Computed values

G0W0+BSE run on N3Cl (space group Cmc2_1), at 8 GPa finished: binding energy of the lowest direct exciton = 2.009 eV
HSE06+BSE run on RbCaCO3F (space group P-6m2), on the lattice of RbSrCO3F finished: binding energy of the lowest direct exciton = 1.895 eV, refractive index at 589 nm with excitons = 1.634
HSE06+BSE run on Ba3SiS4O (space group R3m) finished: binding energy of the lowest direct exciton = 0.515 eV, refractive index at 589 nm with excitons = 2.371
G0W0+BSE run on double perovskite Cs2NaYF6 finished: binding energy of the lowest direct exciton = 1.702 eV, energy of the lowest bright exciton = 9.080 eV, refractive index at 589 nm with excitons = 1.534
HSE06+BSE run on layered perovskite Rb2MgF4, +2% uniaxial strain along [100] finished: binding energy of the lowest direct exciton = 1.557 eV, energy of the lowest bright exciton = 7.004 eV, refractive index at 589 nm with excitons = 1.501
HSE06+BSE run on MgWO4 (space group I4_1/a) finished: binding energy of the lowest direct exciton = 0.814 eV, refractive index at 589 nm with excitons = 2.217; vs measured: MgWO4 (P2/c): refractive index 1.988 (at 633 nm, least principal value, prism coupler)
HSE06+BSE run on Ba2LaNbO6 (space group R-3) (remark: doubtful) finished: binding energy of the lowest direct exciton = 0.689 eV, energy of the lowest bright exciton = 4.283 eV, refractive index at 589 nm with excitons = 2.235
G0W0+BSE run on Na2TiTeO6 (space group R3) finished: binding energy of the lowest direct exciton = 0.990 eV, energy of the lowest bright exciton = 4.668 eV, refractive index at 589 nm with excitons = 1.929
HSE06+BSE run on SrZrO3 (space group Imma) finished: binding energy of the lowest direct exciton = 0.637 eV, energy of the lowest bright exciton = 4.816 eV, refractive index at 589 nm with excitons = 2.096
HSE06+BSE run on ordered Sn0.5Ge0.5S2 (space group I-4), +3% biaxial strain in the (100) plane finished: binding energy of the lowest direct exciton = 0.420 eV, energy of the lowest bright exciton = 2.933 eV, refractive index at 589 nm with excitons = 2.569
HSE06+BSE run on ZnSnCl6 (space group R-3) finished: binding energy of the lowest direct exciton = 0.525 eV, energy of the lowest bright exciton = 2.628 eV, refractive index at 589 nm with excitons = 2.240
HSE06+BSE run on double perovskite Ba2LuTaO6 (remark: doubtful) finished: binding energy of the lowest direct exciton = 0.531 eV, refractive index at 589 nm with excitons = 2.202
G0W0+BSE run on CaF2 (space group Fm-3m), -0.75% uniaxial strain along [111] finished: binding energy of the lowest direct exciton = 1.317 eV, energy of the lowest bright exciton = 9.768 eV, refractive index at 589 nm with excitons = 1.522; vs measured: unstrained CaF2 (Fm-3m): exciton binding energy 1 eV (single crystal, from exciton peak to conduction band bottom, spectra accuracy about 0.6 eV, X-ray emission/quantum yield spectra), refractive index 1.41 (at 4000 nm)
HSE06+BSE run on NaH2N (space group P-42_1m) finished: binding energy of the lowest direct exciton = 0.879 eV, energy of the lowest bright exciton = 3.182 eV, refractive index at 589 nm with excitons = 1.852
G0W0+BSE run on ScCa2BiO6 (space group R3), +2.25% shear strain between [0001] and [11-20] finished: binding energy of the lowest direct exciton = 0.913 eV, energy of the lowest bright exciton = 3.876 eV, refractive index at 589 nm with excitons = 2.089
HSE06+BSE run on K3ScBr6 (space group C2/m) finished: binding energy of the lowest direct exciton = 1.735 eV, energy of the lowest bright exciton = 3.331 eV, refractive index at 589 nm with excitons = 1.954